DFT results

1. HT-clinoenstatite magnesium metasilicate, +1.5% biaxial strain in the (001) plane, other dimensions held: PBE theoretical bandgap energy 4.47 eV; vs measured: unstrained MgSiO3 (enstatite, Pbca): band gap 8.8 eV (300 K, normal-incidence specular reflectance)
2. alpha-gallium oxide (space group #167), -2.4% biaxial strain in the (0001) plane: HSE06@PBE theoretical bandgap energy 4.87 eV; vs measured: unstrained Ga2O3 (α, corundum, R-3c): band gap 5.1 eV
3. potassium tantalate (KTaO3) (space group #221): HSE06@PBE theoretical bandgap energy 3.96 eV; vs measured: band gap 3.4 eV
4. AlBN2 (space group #156): GW (G₀W₀@LDA) theoretical bandgap energy 5.75 eV
5. InAlO3 (space group R3c), +4.5% biaxial strain in the (11-20) plane: GW (G₀W₀@PBE) theoretical bandgap energy 3.72 eV
6. ordered In0.5Ga0.125Sc0.375N (space group #156): revTPSS theoretical bandgap energy 0.70 eV
7. ordered Cd0.5Hg0.25Zn0.25Se (space group #8), -2% biaxial strain in the (001) plane: r2SCAN+D3(BJ) theoretical bandgap energy 0.49 eV
8. Hf3Mo3C2N4 (space group #164): PBEsol theoretical bandgap energy 0.00 eV
9. Ga2B2N3As (space group Pmm2), at 2 GPa: HSE06@PBE theoretical bandgap energy 1.95 eV
10. KLaTiO4 (space group P4/nmm), +2% biaxial strain in the (001) plane, other dimensions held: LDA theoretical bandgap energy 2.27 eV; vs measured: unstrained KLaTiO4 (P4/nmm): band gap 4.09 eV (powder)
11. CuAu-ordered Ga2AsSb (space group P-4m2), +2.4% biaxial strain in the (001) plane: PBE0 (remark: doubtful: the run may have ended in a false, metastable or unconverged electronic or spin state) theoretical bandgap energy 0.35 eV; vs measured: unstrained GaAs0.5Sb0.5 (alloy, F-43m): band gap 0.81 eV
12. Al3As2Sb (space group #156), -1% biaxial strain in the (0001) plane: PBE0@PBE theoretical bandgap energy 1.80 eV